Computed values

Q: What does r2SCAN give for SiGe₃O₈ in C2, no. 5 (+2% [010] uniaxial strain, lateral dimensions fixed)?
A: The directional harmonic mean hole mass ⟨1/mh*⟩⁻¹ is 2.771 m_0, the strain-induced change in total energy is 0.376 meV per atom and the uniaxial stress (tension positive) is 0.848 GPa.

Q: What does MACE-MPA-0 (machine-learned potential) give for GaAlO₃ in Cm, no. 8 (-0.75% (100) biaxial strain)?
A: The volume per atom is 10 A^3/atom.

Q: What does PBEsol give for HgZnSSe in P3m1, no. 156?
A: The single-crystal elastic constant C44 is 17.90 GPa, the Poisson's ratio (Voigt–Reuss–Hill average) is 0.348, the polycrystalline P-wave velocity is 3.706 km s⁻¹, the S-wave velocity of the polycrystalline material is 1.789 km s⁻¹ and the elastic Debye temperature θD is 207.7 K.

Q: What does r2SCAN give for LaBi₂FeO₆ in R3, no. 146?
A: The a is 5.955 Å, the lattice constant c is 14.61 Å, the ρ_calc is 7.868 g/cc, the mean distance to the closest neighbouring atom is 2.138 Å, the minimum first-shell distance around Fe is 2.003 Å and the longest Fe–X distance (X = first-shell neighbor) is 2.167 Å.

Q: What does PBE+U give for TlZnCoF₆ in P3̄1c, no. 163?
A: The enthalpy of formation is -2.2 eV per atom.

Task: estimate the HSE06 result for Na3OCl in Pm-3m (+2% biaxial strain in the (001) plane, other dimensions held).
Answer: calculated energy band gap 3.6 eV

Task: estimate the PBE0@PBE result for WMo₃S₆Se₂ in Cm, no. 8.
Answer: calculated energy band gap 2.0 eV

Task: estimate the LDA result for W₂HfSi₆ in C2/m, no. 12.
Answer: density of states within about 0.2 eV of the Fermi energy 0.223 states/eV per atom

Q: What does PBE+U give for titanium orthosilicate in Cmmm, no. 65?
A: The average electron effective mass is 0.90 m_0.

Task: estimate the PBEsol result for K₃ClI₂ in P3̄m1, no. 164.
Answer: single-crystal elastic constant C13 10.82 GPa, single-crystal elastic constant C33 19.67 GPa, single-crystal elastic constant C44 11.04 GPa, Poisson's ratio (Voigt–Reuss–Hill average) 0.279, polycrystalline P-wave velocity 2.817 km s⁻¹ and S-wave velocity of the polycrystalline material 1.559 km s⁻¹

Task: estimate the PBE result for GeSi2N4 in Pm (+2% biaxial strain in the (001) plane).
Answer: longest Ge–X distance (X = first-shell neighbor) 1.876 Å and (001) out-of-plane strain -1.462 %

Task: estimate the PBEsol result for K2NaCl3 in P-3m1 (-2.4% biaxial strain in the (0001) plane).
Answer: calculated energy band gap 4.9 eV

Task: estimate the PBEsol result for Mg₇Sn in P6̄m2, no. 187.
Answer: volume per atom 22 A^3/atom

Task: estimate the GFN1-xTB (tight binding) result for PbSi₃Ge₄ in P4̄m2, no. 115.
Answer: volume per atom 25 A^3/atom

Q: What does rigid-ion Morse (force field) give for MgCo₇O₈ in P3m1, no. 156 (+1.5% strain applied along the [0001] axis) (remark: not the ground state)?
A: The strain-induced change in total energy is 0.619 meV per atom and the uniaxial stress (tension positive) is 1.157 GPa.

Q: What does r2SCAN give for HfTiMo₂S₈ in C2/m, no. 12?
A: The ρ_calc is 4.795 g/cc, the mean distance to the closest neighbouring atom is 2.435 Å, the a is 11.95 Å, the b-axis lattice constant is 6.676 Å, the lattice constant c is 7.150 Å and the conventional unit-cell parameter β is 125.0 deg.

Q: What does PBE+D3(BJ) give for 1T-hafnium(IV) sulfide in P3̄m1, no. 164 (-2.4% (0001) biaxial strain)?
A: The strain-induced change in total energy is 14.29 meV per atom and the direction-averaged in-plane stress σip (positive for tension) is -4.500 GPa.

Task: estimate the WC result for Cd₂ZnF₆ in P3̄m1, no. 164 (remark: doubtful).
Answer: directional harmonic mean hole mass ⟨1/mh*⟩⁻¹ 3.688 m_0

Q: What does rigid-ion Morse (force field) give for SnGe₃O₈ in Cmmm, no. 65 (+1.2% strain applied along the [010] axis)?
A: The strain-induced change in total energy is 1.901 meV per atom and the uniaxial stress (tension positive) is 5.054 GPa.

Task: estimate the PBE+D3(BJ) result for CdI2-type stannic selenide (+1.5% strain applied along the [11̄00] axis).
Answer: lowest optical phonon frequency at Γ (imaginary shown as negative) 124.7 cm⁻¹

Q: What does LDA give for CuPt-ordered InGaAs2 in R3m?
A: The relative energy E_rel (reference: Cm structure) is 15.04 meV per atom.

Q: What does LDA give for Sn₄S₂TeSe in Pm, no. 6?
A: The directional harmonic mean hole mass ⟨1/mh*⟩⁻¹ is 0.909 m_0.

Q: What does r2SCAN give for Cr₂Br₅ in C2/c, no. 15 (remark: doubtful)?
A: The directional harmonic mean hole mass ⟨1/mh*⟩⁻¹ is 1.809 m_0.

Task: estimate the LDA result for Ga₄TeSe₃ in P3m1, no. 156.
Answer: single-crystal elastic constant C33 34.41 GPa and single-crystal elastic constant C44 7.92 GPa

Q: What does GLLB-SC give for Ge3HfO8 in Immm?
A: The directional harmonic mean hole mass ⟨1/mh*⟩⁻¹ is 1.942 m_0.

Task: estimate the SCAN result for GeSiO₄ in Pnc2, no. 30 (with the lattice vectors of SnSiO₄).
Answer: calculated energy band gap 2.0 eV

Q: What does LDA give for a two-dimensional structure of molybdenum(VI) sulfide (in-plane εxx = εyy = +1%)?
A: The ionization potential is 6.3 eV.

Task: estimate the HSE06@PBE result for AgHgAsS₃ in Cc, no. 9 (-1.6% (010) biaxial strain).
Answer: calculated energy band gap 2.1 eV
In the lab, unstrained AgHgAsS3 (Cc) shows an optical gap of 1.9 eV (at an unstated temperature).

Task: estimate the TPSS result for WMo₃N₄ in P3̄m1, no. 164 (+1% (0001) biaxial strain).
Answer: density of states within about 0.2 eV of the Fermi energy 0.371 states/eV per atom

Task: estimate the SevenNet-0 (machine-learned potential) result for Cd₂SSe in Cc, no. 9.
Answer: energy relative to the ordered Pmc21 structure 2.394 meV per atom

Task: estimate the PET-MAD-S 1.6 (machine-learned potential) result for Ge₃Sb₄ in P6₃/m, no. 176.
Answer: B0 29 GPa

Q: What does PW91 give for cubic strontium titanium trioxide (+1% strain applied along the [110] axis)?
A: The directional harmonic mean hole mass ⟨1/mh*⟩⁻¹ is 1.184 m_0, the strain-induced change in total energy is 0.937 meV per atom and the uniaxial stress (tension positive) is 2.651 GPa.